DFT results

| Compound | Symmetry | Case | observed | Theory | Remark | Result |
|---|---|---|---|---|---|---|
| tetragonal LaCu2GeSi | No. 107 | In_Si, 1/5 substitution | - | r2SCAN+rVV10 | - | energy of substitution 0.74 eV |
| tetragonal Au8Al | No. 139 | (101) surface, 10.8-Å-thick slab | - | HSEsol | - | near-Fermi-level density of states (DOS, window half-width ≈ 0.2 eV) 0.286 states/eV per atom |
| monoclinic In5Al2NP6 | No. 8 | - | - | PBEsol | - | shear modulus (VRH average) 36.92 GPa; Young's modulus (Voigt–Reuss–Hill average) 95.63 GPa; Poisson's ratio (Voigt–Reuss–Hill average) 0.295; Vickers hardness (empirical model) 5.575 GPa |
| tetragonal Zr2Ti2GeSi | No. 99 | - | - | HSE06 | - | near-Fermi-level density of states (DOS, window half-width ≈ 0.4 eV) 0.622 states/eV per atom |
| orthorhombic Zr2NiSi3 | No. 69 | V_Zr[0] (next to 2 Ni and 10 Si), simulation box of 24 atoms | - | HSE06 | - | near-Fermi-level density of states (DOS, window half-width ≈ 0.4 eV) 0.282 states/eV per atom |
| tetragonal Ti4Rh5Al | No. 123 | (110) surface, 6.2-Å-thick slab | - | r2SCAN | - | surface formation energy 2.11 J m⁻² |
| Ge11SiC4 | Pm | neutral Ge vacancy (site 5 of 11), 48-atom cell, from the pure elements | - | HSE06 | doubtful: it includes the strain energy of another functional's geometry | defect formation energy 0.54 eV |
| tetragonal LaRu2GeP | No. 107 | (100) surface, 6.2-Å-thick slab | - | r2SCAN+SOC | - | surface formation energy 1.88 J m⁻² |
| triclinic In5AlPSb5 | No. 1 | O_i[0], simulation box of 36 atoms | - | PBEsol+D3(BJ) | - | computed HOMO-LUMO energy gap ΔE_HL 0.069 eV |
| CdZn4Se4Te | Imm2 | (010) surface, 8.2 Å film | - | PET-MAD-S 1.6 (machine-learned potential) | - | surface formation energy 0.38 J m⁻² |
| trigonal Mn2Ga2Si | No. 164 | (0001) surface, 14.9-Å-thick slab | - | WC | - | magnetic moment per atom 0.89 Bohr magnetons per atom |
| PuS | Fm-3m | - | a = 5.536 Å (300 K), density 10.6 g/cm³ (NaCl type, from X-ray cell) | PBEsol | - | cell length a 5.503 angstrom; density ρ 11.01 g/cc; mean nearest-neighbor separation 2.751 angstrom; mean bond length at the S site for 6-fold coordination 2.751 angstrom |